Calculated properties

- Te2Tl (Pnnm): r2SCAN+rVV10 D_calc 6.97 g cm⁻³, energy above the convex hull of competing phases 110 meV atom⁻¹, cohesive energy (E_coh) 2.53 eV per atom, DOS at the Fermi level 0.35 per eV per atom
- Be3C4MgO12 (C2): r2SCAN+rVV10 D_calc 2.23 g cm⁻³, energy above the convex hull of competing phases 26 meV atom⁻¹, cohesive energy (E_coh) 6.01 eV per atom
- B2GeMo2 (Pmmn): r2SCAN cell volume per atom 12.4 Å3/atom
- Hg2SSe3Zn2 (Pc): r2SCAN high-frequency dielectric constant ε_∞ (r2SCAN) 8.02
- chalcopyrite N2SiZn: r2SCAN+rVV10 enthalpy of formation -1.01 eV per atom
- La2RuPtAl2 (Pmc21), (011) surface: r2SCAN E_surf 0.95 J/m²
- Li4Sb2Sr(0001) (R-3m): r2SCAN+rVV10 E_surf 0.47 J/m²
- CuIr4O18Sr5 (P1): r2SCAN bulk modulus K 60 GPa
- O8V3Zn (Ima2): r2SCAN+U shear modulus G 44 GPa, modulus of elasticity in tension 118 GPa
- B4Mo2Ti (Immm): r2SCAN D_calc 7.06 g cm⁻³, energy above the convex hull of competing phases 25 meV atom⁻¹, cohesive energy (E_coh) 6.55 eV per atom, DOS at the Fermi level 0.36 per eV per atom
- CsLaTe2 (R-3m): r2SCAN magnetic moment 0.00 μB/atom
- wolframite-type GaO4Ta: r2SCAN magnetic moment 0.00 μB/atom
- Bi2La5Ni(001) (Pnma): r2SCAN E_surf 0.70 J/m²
- Ca2Ge3Mg2O12Th (I41/acd): HSE06 calculated smallest valence-to-conduction band separation at the same k-point 5.12 eV
- Ni11Pd6Au4 (C2/m), (001) surface: RPBE (remark: on (001), next to Ni) dissociative adsorption barrier of gas-phase O2 (RPBE) 1.14 eV, transition-state energy E_TS for dissociative adsorption of O2 with the RPBE functional 1.14 eV
- CdN6Sb2Zn3(001) (P21): r2SCAN+rVV10 E_surf 1.30 J/m²
- Ni2Cu2Zn3Sn (P-4m2): HSE06 magnetic moment 0.00 μB/atom
- C2Cs2O4(111) (Pbam): r2SCAN VBM depth below vacuum 4.67 eV
- Nb5WOs2 (P-4m2): r2SCAN cell volume per atom 16.8 Å3/atom
- Ca2LiMn2NaO24P6V4 (P1): r2SCAN+U cell volume per atom 11.3 Å3/atom
- NaCl-type BaPo: r2SCAN+rVV10 cell volume per atom 45.6 Å3/atom
- IO6Zn3 (R3): r2SCAN enthalpy of formation -1.05 eV per atom
- monoclinic BaCO3: r2SCAN+rVV10 cell volume per atom 15.3 Å3/atom; vs experiment: BaCO3 (Pnma): volume 15.23 Å³/atom (diffraction)
- CaHg2Pd9 (I4/mmm): r2SCAN bulk modulus K 137 GPa